AuTlI4 (C2/m) | DFT-HSE06 | calculated lowest direct bandgap 1.013 eV
Pb3SeTe2 (Cmmm), at 4 GPa | DFT-HSE06 | calculated E_gap 0.00 eV
MoCdF6 (R-3) | WC | magnetization M 0.25 μ_B/atom
V2Mn3CoGa2 (R3m) | MACE-MPA-0 (machine-learned potential) | E_f -0.28 eV per atom
ordered Hg0.5Mg0.5S (R3m) | DFT (LDA) | calculated E_gap 0.73 eV
InPd4Ni (Cmmm) | DFT-PBEsol | magnetization M 0.11 μ_B/atom
AgCa (Pm-3m) | HSE12s+SOC | calculated E_gap 0.00 eV
CoNi (R-3m) | LAK | mean density of states in a window of roughly ±0.2 eV centred on E_F 0.948 states/eV per atom | avg. Fermi velocity v_F 3.968 10⁵ m/s | degree of spin polarisation around E_F -74.62 % | maximum spin magnetic moment on a single atom 1.933 μB; vs measured: CoNi (alloy, Fm-3m): ordered moment 1.8 μB (for Co, neutron diffuse scattering)
BeCd6S3Te4 (R3m), 8 GPa | DFT-HSE06 | volume change -11.78 %
GaPt2Fe (I4/mmm) | DFT-PBEsol | lattice constant a 3.900 Å | lattice parameter c 7.326 Å | theoretical density 15.37 g/cm3 | mean nearest-neighbour (NN) spacing 2.675 Å | minimum first-shell distance around Pt 2.675 Å | maximum first-shell bond length around platinum 2.758 Å
NiCo3Ru3 (I4mm) | DFT-r2SCAN | mean density of states in a window of roughly ±0.2 eV centred on E_F 0.975 states/eV per atom | degree of spin polarisation around E_F -18.54 % | maximum spin magnetic moment on a single atom 2.060 μB
WN (P63mc) | DFT-r2SCAN | lattice constant a 5.728 Å | lattice parameter c 5.749 Å | theoretical density 16.09 g/cm3 | mean nearest-neighbour (NN) spacing 2.167 Å | minimum first-shell distance around N 2.150 Å | maximum first-shell bond length around nitrogen 2.237 Å; vs measured: WN (hexagonal, P-6m2): density 15940 kg/m³
Ti2FeSi2 (P4/mbm), at the lattice parameters of FeTi2Ge2 | DFT-r2SCAN | calculated E_gap 0.00 eV
N (Cmcm), at 4.5 GPa | rev-vdW-DF2 | directional harmonic mean hole mass ⟨1/m_h*⟩⁻¹ 3.039 m_e
Ni3N (P6322), +2% isotropic strain within the (10-10) plane | DFT-r2SCAN | calculated E_gap 0.00 eV
Cu2LuLaCa2Se6 (Pm) | SevenNet-l3i5 (machine-learned potential) | average volume per atom 25.0 Å³ per atom